First-principles data

MoTi3Si2Ge2 (Pmm2)
functional: PBE
remark: doubtful: it includes the strain energy of another functional's geometry
E$_f$: -0.38 eV atom⁻¹

Mg$_2$ScPO$_2$ (I4/mmm)
functional: PBEsol
DOS within ~0.2 eV of E$_F$: 0.018 states/eV per atom

SnGe9 (Imm2)
functional: PBE+SOC
calculated VBM–CBM gap: 0.00 eV
measured: Ge0.9Sn0.1 (alloy, Fd-3m): smallest direct gap = 0.53 eV (film, 59 nm, 82 K, photovoltage spectroscopy)

BaZrTe$_3$ (P6$_3$/mmc)
functional: PBE
DOS within ~0.2 eV of E$_F$: 0.405 states/eV per atom

Sc$_3$GaN$_4$ (Pmmm)
functional: r2SCAN+rVV10
E$_f$: -1.72 eV atom⁻¹

MnCoPdNi (Pmm2), +1.5% biaxial strain in the (001) plane
functional: MACE-MPA-0 (machine-learned potential)
ΔE vs. the undeformed cell: 5.897 meV/atom
average in-plane stress (tensile positive): 4.800 GPa

thallium bismuth sulfide (TlBiS$_2$) (R$\bar{3}$m)
functional: r2SCAN
calculated minimum direct energy gap: 0.721 eV
measured: band gap = 0.4 eV

In$_2$GeSiO$_7$ (Cm)
functional: PBE
remark: doubtful: it includes the strain energy of another functional's geometry
E$_f$: -1.82 eV atom⁻¹